DFT results

[HSE06@PBE] AlGaIn2N4 in P3m1, P3m1 order with 30% unlike pairs: calculated band gap = 1.51 eV
[DFT (PBE)] Co2Fe3Pt in P2/m, -0.75% biaxial strain in the (001) plane: calculated band gap = 0.00 eV
[DFT (PBE)] CsCl-type CsAu in Pm-3m, +1% uniaxial strain along [110]: ρ_calc = 6.523 g/cc, ⟨dNN⟩ = 3.776 Å, d_min(Cs–first shell) = 3.776 Å, longest Cs–neighbour distance in the first coordination sphere = 3.809 Å, mean ε_trans = -0.240 % [measured: unstrained CsAu (CsCl type, Pm-3m): density 7.065 g/cm³]
[DFT (PBEsol)] SnSi2O6 in C2, +0.8% biaxial strain in the (001) plane (remark: doubtful): harmonic average of the effective mass of holes over crystal directions = 2.992 m₀
[revPBE] BiCaLi in F-43m: calculated band gap = 1.38 eV
[PET-OMAD-S+D3(BJ) (machine-learned potential)] Ge2N4Zr in R3m: V/N = 11.1 Å3/atom
[DFT (PBE)] Ba3Al2Si2 in Immm, +2% biaxial strain in the (010) plane: density of states N(E) averaged over approximately EF ± 0.2 eV = 0.478 states/eV per atom
[MACE-MPA-0 (machine-learned potential)] PbBe3O4 in P-62c: modulus of rigidity (Hill average) = 61.86 GPa, Young's modulus E in the Hill approximation = 160.2 GPa, elastic stiffness constant C11 = 248.6 GPa, elastic stiffness constant C12 = 114.6 GPa, elastic stiffness constant C13 = 51.40 GPa, elastic stiffness constant C33 = 246.1 GPa
[PET-OMat-S (machine-learned potential)] HfTa3C4 in C2/m: modulus of rigidity (Hill average) = 186.8 GPa, Young's modulus E in the Hill approximation = 461.6 GPa, Poisson's ratio (Voigt–Reuss–Hill average) = 0.235, polycrystalline longitudinal elastic wave velocity vl = 6.236 km s⁻¹, polycrystalline shear wave velocity = 3.668 km s⁻¹, θD from the mean sound velocity = 536.2 K
[DFT (PBE)] KCuCl3 in Pm-3m, on the lattice of KCdCl3: density of states N(E) averaged over approximately EF ± 0.2 eV = 0.475 states/eV per atom, maximum site-projected spin moment = 0.000 Bohr magnetons
[SCAN] PbZrO3 in Pm-3m, at 20 GPa: V/N = 13.0 Å3/atom [measured: PbZrO3 (Pbam) at ambient pressure: volume 14.25 Å³/atom (300 K, diffraction)]
[DFT (PBEsol)] B1 NY: V/N = 14.3 Å3/atom [measured: volume 14.65 Å³/atom (diffraction)]
[DFT (PBEsol)] m-HfO2: unit-cell edge length a = 5.078 Å, lattice constant b = 5.157 Å, unit-cell edge length c = 5.246 Å, ρ_calc = 10.32 g/cc, ⟨dNN⟩ = 2.065 Å, angle between the a and c axes of the conventional cell = 99.64 ° [measured: a = 5.116, b = 5.172, c = 5.295 Å (on the paper's own axes), density 10.108 g/cm³ (monoclinic, baddeleyite type, 298 K, X-ray density)]
[r²SCAN+rVV10] Y2Se3 in R-3m: calculated band gap = 1.91 eV
[r2SCAN meta-GGA] F6Hg2Sn in P-31m: calculated minimum direct band gap = 1.291 eV
[DFT (PBE)] BiCu3S3 in P212121, -3.6% biaxial strain in the (100) plane, other dimensions held: harmonic average of the effective mass of holes over crystal directions = 0.722 m₀, strain energy = 14.76 meV per atom, average in-plane stress (tensile positive) = -3.387 GPa